Crystal, Space group, Case, Functional, Remark, Result, expt.
Pd3Ni2, C2/c, no spin, DFT (r2SCAN), -, density of states within about 0.2 eV of the Fermi level 2.549 states/eV per atom; energy relative to the ferromagnetic start 245.9 meV per Ni atom, -
tetragonal FeMn3Pt4, No. 123, -, PET-OMat-S (machine-learned potential), not the ground state, volume 14.7 Å³ per atom, -
hexagonal CoMnP, No. 189, -, DFT (PBEsol), -, net moment 0.97 μB per atom, CoMnP (Pnma): saturation moment per atom 1 μB (approximate)
alpha-N, Pa-3, +2.25% shear strain between [001] and [110], HSE06+D3(BJ), -, calculated band gap 9.41 eV, "N2 (Pa-3): optical gap 8.5 eV (film, 6 K, VUV absorption)"
cubic AlFeHfRh, No. 216, -, MACE-MPA-0 (machine-learned potential), -, energy of formation -0.68 eV per atom, -
orthorhombic AlBiS, No. 36, -1% isotropic strain within the (001) plane, DFT-LDA, -, density of states within about 0.2 eV of the Fermi level 0.130 states/eV per atom, -
Mg2AlBiO6, R3, -, r²SCAN+rVV10, -, mean electron mass 0.43 electron masses, -
Mn2FeAl, Fm-3m, -, DFT (PBEsol), not the ground state; doubtful, density of states within about 0.2 eV of the Fermi level 1.176 states/eV per atom; spin polarisation near the Fermi level 43.98 %, -
tetragonal Ge2Ni2PdTi, No. 99, -, HISS, -, calculated band gap 0.00 eV, -
monoclinic CsNaO4Zn3, No. 8, -, DFT (PBEsol), -, energy of formation -1.42 eV per atom, -
orthorhombic SeTeZr, No. 24, -, GW (G0W0@HSE06), -, calculated band gap 2.26 eV, -
triclinic C4H5N3O5, No. 2, -, rVV10, -, volume 9.5 Å³ per atom, "volume 9.84 Å³/atom (170 K, diffraction)"
cubic CrCsO2, No. 227, -, PBEsol+SOC, -, calculated band gap 0.00 eV, -
hexagonal La3O, No. 182, -, hybrid DFT (HSE06), -, density of states within about 0.2 eV of the Fermi level 0.979 states/eV per atom, -
tetragonal Al8Hf, No. 139, -, hybrid DFT (HSE06), without LO-TO splitting, top optical phonon 302 cm⁻¹, -
Ti5Cu3Al2, P3m1, -, DFT (PBEsol), -, volume 14.9 Å³ per atom, -